Calculations on tetragonal ordered Cs0.5Rb0.5LiSe (P4mm) with DFT-HSE06 yield a ΔHf of -1.3 eV/atom.
Calculations on tetragonal YPt5Al2 (I4/mmm) with PET-OMat-S (machine-learned potential) (remark: without LO-TO splitting) yield a maximum zone-center phonon frequency (no LO-TO splitting) of 338 cm⁻¹.
With WC, we obtain for rhombohedral Sr2AsBr (R-3m) ((0001) biaxial strain, ε = +2.4%) a cell volume per atom of 33 Å3/atom.
With DFT (LDA), we obtain for Au4Al (Cmmm) (remark: doubtful: it includes the strain energy of another functional's geometry) a ΔHf of -0.2 eV/atom.
Calculations on orthorhombic HfAgZn2 (Immm) with DFT-r2SCAN yield a DOS near EF (about ±0.4 eV) of 0.379 states/eV per atom.
Calculations on CdHgS2 (C2) (+2.4% biaxial strain in the (010) plane) with DFT-r2SCAN (remark: without LO-TO splitting) yield a maximum zone-center phonon frequency (no LO-TO splitting) of 326 cm⁻¹.
Calculations on pyrochlore Sc2Si2O7 (Fd-3m) ((111) biaxial strain, ε = -3%) with DFT (LDA) yield a ⟨ε∞⟩ of 4.432, a long-wavelength index of refraction (isotropic average) of 2.105 and a signed birefringence (nε − nω) of 0.010. In the lab, unstrained Sc2Si2O7 (thortveitite, C2/m) shows a refractive index of 1.756 (single crystal, at 589 nm, least principal value).
With PBEsol+D3(BJ), we obtain for tetragonal ordered Ga0.5Al0.5N (P4/mmm) ((100) biaxial strain, ε = +1%) a cell volume per atom of 9 Å3/atom.
With DFT-HSE06, we obtain for trigonal Hf6N2O (P-31m) (under 2.5 GPa pressure) (remark: without LO-TO splitting) a maximum zone-center phonon frequency (no LO-TO splitting) of 537 cm⁻¹.
Calculations on rhombohedral ordered In0.2Ga0.8As0.8Sb0.2 (R3m) with PET-OMAD-S (machine-learned potential) yield a shear modulus (VRH average) of 28.45 GPa, a polycrystalline Young's modulus (Hill) of 72.94 GPa, a second-order elastic constant C11 of 94.37 GPa, a second-order elastic constant C12 of 36.63 GPa, a second-order elastic constant C13 of 30.91 GPa and a second-order elastic constant C33 of 117.0 GPa.
With DFT-r2SCAN, we obtain for monoclinic Ta3NbPt (Cm) a mass per unit volume of 15.99 g/cm³, a mean distance to the closest neighbouring atom of 2.765 Å, a lattice parameter a of 13.35 Å, a unit-cell parameter b of 4.672 Å, a cell length c of 2.788 Å and a lattice parameter β (conventional cell) of 97.14 deg.
Calculations on monoclinic ordered Sn0.5Si0.125Ge0.375 (Cm) (under uniaxial strain of +1% in the [001] direction, other dimensions fixed) with DFT-r2SCAN yield a mean distance to the closest neighbouring atom of 2.547 Å, a shortest Sn–X distance (X in the first shell) of 2.627 Å and a maximum first-shell Sn–neighbour separation r_max of 2.852 Å.
Calculations on rhombohedral Sr3W2O9 (R-3m) with DFT-PBEsol yield a ΔHf of -2.7 eV/atom.
With DFT-PBEsol, we obtain for cubic ZrCu5 (F-43m) a cell volume per atom of 13 Å3/atom.
Calculations on orthorhombic NbWCN (Amm2) with DFT-PBEsol yield a total EPC strength λ of 0.104 and a mean free path of electrons at 300 K of 29.55 nm.
Calculations on tetragonal Mg2LaAgF8 (I4/mmm) with DFT-PBEsol yield a ΔHf of -3.1 eV/atom.
Calculations on orthorhombic CoSi (Pnma) ((001) biaxial strain, ε = +1.2%) with DFT-r2SCAN (remark: without LO-TO splitting) yield a maximum zone-center phonon frequency (no LO-TO splitting) of 448 cm⁻¹. Experimentally, unstrained CoSi (P213) has a highest zone-centre phonon of 420 cm⁻¹ (single crystal, infrared reflectivity).
With DFT-PBEsol, we obtain for orthorhombic La3SbAs2 (Immm) a ΔHf of -1.4 eV/atom.
With DFT (LDA), we obtain for cubic TaRhNi4 (F-43m) ((001) biaxial strain, ε = -0.75%) a DOS near EF (about ±0.2 eV) of 1.139 states/eV per atom.
Calculations on HfPt2Se5Te (Cm) with r2SCAN+rVV10 yield an electron effective mass m* of 0.79 m₀.
Calculations on monoclinic ordered BeZnS0.5Te1.5 (Pm) with OFR2 yield a hole effective mass (harmonic mean over directions) of 0.300 m₀.
Calculations on NaBiTi2O6 (R3) (on the lattice of NaBiHf2O6) with SevenNet-0 (machine-learned potential) (remark: without LO-TO splitting) yield a maximum zone-center phonon frequency (no LO-TO splitting) of 735 cm⁻¹.
With DFT-PBEsol, we obtain for Mg2CdSc6Zn3 (Cmmm) a DOS near EF (about ±0.4 eV) of 0.918 states/eV per atom, a shear modulus (VRH average) of 35.35 GPa, a polycrystalline Young's modulus (Hill) of 90.26 GPa, a maximum zone-centre phonon frequency ω_max of the modelled cell of 263.1 cm⁻¹, an energy relative to the composition-weighted average of MgSc2Zn and CdSc2Zn in their P4/mmm forms of -1.848 meV atom⁻¹ and a Poisson's ratio (Voigt–Reuss–Hill average) of 0.277.
Calculations on tetragonal ordered In0.25Ga0.25Al0.5Sb (P-4m2) with PET-OMAD-S (machine-learned potential) yield a shear modulus (VRH average) of 25.07 GPa, a polycrystalline Young's modulus (Hill) of 63.93 GPa, a second-order elastic constant C11 of 87.26 GPa, a second-order elastic constant C12 of 19.55 GPa, a second-order elastic constant C13 of 36.10 GPa and a second-order elastic constant C33 of 68.27 GPa.
With DFT-r2SCAN, we obtain for CaCd5 (P6/mmm) a ρλ along the c-axis of 13.77 10⁻¹⁶ Ω m².
With HSE12s, we obtain for trigonal Co3Ag2Ru3 (P3m1) (remark: not the ground state) a magnetic moment of 1.6 Bohr magnetons per atom.
With HISS, we obtain for cubic ZrN (+6.75% shear deformation between [001] and [110]) a wavenumber of the lowest-lying optical phonon at the Brillouin zone centre (negative if imaginary) of 515.7 cm⁻¹.
Calculations on orthorhombic MoCoRh5Pb (Pmmm) with HSEsol yield a calculated E_gap of 0.0 eV.
Calculations on tetragonal PbPtO4 (I41md) with DFT-r2SCAN (remark: doubtful) yield a hole effective mass (harmonic mean over directions) of 2.433 m₀.
Calculations on tetragonal Ca2ZnWO6 (I4/m) with DFT (LDA) yield a cell volume per atom of 11 Å3/atom.
Calculations on TaNbAl (I4mm) with DFT-PBEsol yield a (ρλ)_avg over directions of 9.854 10⁻¹⁶ Ω m², a ρλ figure of merit for basal-plane transport of 11.66 10⁻¹⁶ Ω m², a ρλ along the c-axis of 7.524 10⁻¹⁶ Ω m², a Poisson's ratio (Voigt–Reuss–Hill average) of 0.343, a vL (polycrystal) of 4.997 km s⁻¹ and a transverse elastic wave velocity in the polycrystal of 2.444 km s⁻¹.
With AM05, we obtain for hexagonal BiTeF (P63mc) (+2% equibiaxial strain in (0001), other strain components zero) (remark: without LO-TO splitting) a maximum zone-center phonon frequency (no LO-TO splitting) of 206 cm⁻¹.